| crystal | space group | case | theory | remark | result | lab value |
|---|---|---|---|---|---|---|
| Al2AsSb | P-4m2 | on the lattice of Ga2AsSb | PET-OMat-S (machine-learned potential) | without LO-TO splitting | highest phonon wavenumber at q = 0 (without LO–TO splitting) 347 cm-1 | - |
| ZrSnTe4 | P3m1 | (0001) plane strained biaxially by +1.6% | PBE+D3(BJ) | - | perpendicular strain ε⊥ along the (0001) normal -1.271 % | - |
| NaBiO2 | P4mm | - | PBE | - | mean atomic volume 17 Å³ per atom | NaBiO2 (C2/c): volume = 15.60 Å³/atom (diffraction) |
| Cu3V2Sb4 | P6_3/mmc | under uniaxial strain of -0.75% in the [1-100] direction | RPBE | - | computed band-gap energy 0.0 eV | - |
| VSSe | P6_3mc | lattice fixed to that of SnSSe | SCAN | - | average DOS within approximately ±0.2 eV of the Fermi level 0.603 states/eV per atom; spin polarization P close to the Fermi level 81.24 %; maximum site-projected spin moment 1.509 Bohr magnetons | - |
| Si6Ge3CSn2 | Cm | -0.75% biaxial strain in the (001) plane | PET-MAD-S 1.6 (machine-learned potential) | - | total energy per atom referenced to zero strain 1.233 meV per atom; average in-plane normal stress (+ tensile, − compressive) -1.230 GPa | - |
| ScInAl2O6 | R3 | - | RPBE | - | computed band-gap energy 3.1 eV | - |
| InSn | C2/m | - | PBEsol | - | shortest distance between tin and a neighbouring atom 3.287 Å | - |
| ferroelectric lithium niobate | R3c | (0001) plane strained biaxially by +1.5% | PBE | - | hole eff. mass (directional harmonic avg.) 2.205 m₀; total energy per atom referenced to zero strain 2.820 meV per atom; average in-plane normal stress (+ tensile, − compressive) 2.930 GPa | - |
| 3R-tungsten disulfide | - | (10-10) plane strained biaxially by +1% | optB88-vdW | - | mean atomic volume 19 Å³ per atom | unstrained WS2 (R3m): volume = 17.74 Å³/atom (diffraction) |
| 2H-MoTe2 | P63/mmc | +0.75% biaxial strain in the (0001) plane | GLLB-SC | - | hole eff. mass (directional harmonic avg.) 1.428 m₀ | - |
| body-centered cubic nickel | - | - | PBEsol | - | crystallographic density Dx 9.321 g/cc; avg. NN distance rNN 2.386 Å; lattice parameter a 2.755 Å; shortest distance between nickel and a neighbouring atom 2.386 Å | Ni (bcc, Im-3m): a = 2.82 Å (film, for GaAs(001), epitaxial on GaAs(001), grown at 170 K); Ni (cubic, Fm-3m): density = 8.9 g/cm³ (293 K) |